1. SrMnIn3 in Pm-3m, +2% uniaxial strain parallel to [001]: DFT-PBEsol largest local magnetic moment (spin contribution) 2.396 μB, energy difference ΔE with respect to the unstrained lattice 4.173 meV/atom, σ_uniaxial (tensile > 0) 2.631 GPa
2. LaFe3Ge2 in P63/mmc, spins ferromagnetic: DFT (LDA) (remark: doubtful: the result may owe much to the strain of another method's geometry) largest local magnetic moment (spin contribution) 2.455 μB
3. FrCsMnF5 in Pmmm, using the FrRbMnF5 cell parameters: r2SCAN+rVV10 largest local magnetic moment (spin contribution) 3.397 μB
4. dibarium ferrite in P4/mmm, ↑↓↑↓ spin order: DFT-PBEsol largest local magnetic moment (spin contribution) 3.252 μB, mean density of states in a window of roughly ±0.4 eV centred on EF 0.359 states/eV per atom [observed: BaFeO2.5 (monoclinic vacancy-ordered perovskite, P21/c): ordered moment 4.2 μB (for Fe, 300 K, neutron powder diffraction)]
5. Ce2GeCl2 in P-3m1: HSE06+D3(BJ) largest local magnetic moment (spin contribution) 0.979 μB
6. Mn3TeO6 in R-3: DFT-r2SCAN largest local magnetic moment (spin contribution) 4.540 μB, median energy of optical transitions 8.364 eV
7. C10H12Br2CuN4O2 in P-1: HSE06+D3(BJ) largest local magnetic moment (spin contribution) 0.638 μB
8. Cs2Rh2NiS4 in Cmcm: DFT-r2SCAN largest local magnetic moment (spin contribution) 0.752 μB, energy difference ΔE with respect to the Fmmm ordered configuration -9.114 meV/atom